Hg1 Se2 Sn1 in Cm, No. 8 by DFT-r2SCAN → enthalpy of formation -0.20 eV/atom
Ru, +1.5% uniaxial strain along [11-20] by OFR2 → volume 13.5 Å3/atom [measured: unstrained Ru (P63/mmc): volume = 13.55 Å³/atom (diffraction)]
Br6 Mg1 Sb1 Tl1 in P-31c, No. 163 by DFT-HSE06 → enthalpy of formation -1.10 eV/atom
Ni1 Pd1 Zn10 in Imm2, No. 44, +2.25% uniaxial strain along [010], other dimensions held by MACE-MPA-0 (machine-learned potential) → strain-induced change in total energy 2.981 meV/atom, axial stress under uniaxial loading (tensile positive) 2.897 GPa
Ca1 Mn1 Ru1 Si2 in I-4m2, No. 119, spins up-up-down by HISS → magnetic moment 0.17 Bohr magnetons per atom
antifluorite Mg2Ge in Fm-3m, No. 225, on the lattice of Mg2Si by DFT-PBEsol → bulk modulus K 56 GPa [measured: unstrained Mg2Ge (Fm-3m): bulk modulus = 54.6 GPa (Voigt average from measured stiffnesses)]
Hg2 S1 Sn1 Te2 in Imm2, No. 44 by DFT-PBEsol → enthalpy of formation -0.16 eV/atom
Ga2 Hg2 S3 Te1 in Pm, No. 6 by DFT-r2SCAN → average distance from the Hg site to its first coordination shell 2.951 angstrom
Pb2 Sr1 Te3 in P-3m1, No. 164, on the lattice of SrSn2Te3 by r2SCAN+rVV10 → average electron effective mass 0.20 m0
B2 C1 Zr1 in R-3m, No. 166, on the lattice of UB2C by DFT-r2SCAN → average DOS within approximately ±0.4 eV of the Fermi level 0.304 states/eV per atom
Mn4 Nb1 Sc3 in Pmmm, No. 47 by MACE-MPA-0 (machine-learned potential) → Hill-averaged shear modulus G_H 45.28 GPa, Young's modulus E in the Hill approximation 107.8 GPa, Poisson's ratio (Voigt–Reuss–Hill average) 0.190, speed of sound (longitudinal, polycrystalline) 4.557 km/s, aggregate shear-wave velocity V_S 2.820 km/s, Θ_D (elastic) 365.1 K
Na1 Ru1 S2 in P-3m1, No. 164 by DFT-HSE06 → Hill-averaged shear modulus G_H 27.27 GPa, Young's modulus E in the Hill approximation 72.88 GPa, elastic stiffness coefficient c11 128.3 GPa, elastic stiffness coefficient c12 91.13 GPa, elastic stiffness coefficient c13 34.81 GPa, elastic stiffness coefficient c33 108.8 GPa
double perovskite Ca3WO6 by SevenNet-0 (machine-learned potential) → volume 13.4 Å3/atom [measured: volume = 12.91 Å³/atom (diffraction)]
Co2 Ir2 Mo3 Ta1 in Fmm2, No. 42 by DFT-PBEsol → enthalpy of formation -0.20 eV/atom
As2 Sb2 Ti1 Zr3 in P-6m2, No. 187, P3m1 order with 15% unlike pairs by PET-MAD-S 1.6 (machine-learned potential) → Θ_D (elastic) 335.8 K
B1 AlN, -1% uniaxial strain along [110] by DFT-HSE06 → theoretical lowest direct band-gap energy E_dir 7.415 eV, hole eff. mass (directional harmonic avg.) 0.570 m0, strain-induced change in total energy 1.582 meV/atom, axial stress under uniaxial loading (tensile positive) -6.069 GPa [measured: AlN (F-43m): smallest direct gap = 5.93 eV (film, spectroscopic ellipsometry)]